DFT results

Crystal	Symmetry	Method	Remark	Computed band gap [eV]	lab value
FRb	Cmcm	HSE06 hybrid DFT	-	7.9	FRb (Fm-3m): band gap = 10.0 eV (approximate value)
mullite-type Bi2Fe4O9	-	HSE06 hybrid DFT	-	3.6	band gap = 2.1 eV (approximate value)
CoSiTe4	Cmcm	r2SCAN+rVV10	-	0.0	-
BiNbO4	Cc	DD-r2SCANH with spin-orbit coupling	-	4.8	BiNbO4 (Pnna): band gap = 3.08 eV (powder, diffuse reflectance)
Gd2IrO5	P-1	r2SCAN meta-GGA	-	0.5	-
Bi2Sn2O5	P21	r2SCAN+rVV10	without spin-orbit coupling	0.3	-
In3Te4Br	Cc	HSE06 hybrid DFT	-	1.6	-
Li2MgCdHfO5	P1	HSE06 hybrid DFT	-	4.3	-
Cu2N4SiSn3	P3	r2SCAN+rVV10	-	0.2	-
AgAsCu2S4	I-4	HSE06 hybrid DFT	-	0.9	-
vaterite-type YBO3	C2/c	HSE06 hybrid DFT	-	7.2	-
N4Si2Ti	P-3m1	r2SCAN meta-GGA	-	0.9	-
Ge2MnNi2Y	P-3m1	r2SCAN meta-GGA	-	0.0	-
Al2MgSe4	R-3m	DD-r2SCANH with spin-orbit coupling	-	2.7	-
AgNaPdSe2	Cmc21	r2SCAN+rVV10	-	0.0	-
FeSe	P42/mnm	HSE06 hybrid DFT	-	1.3	-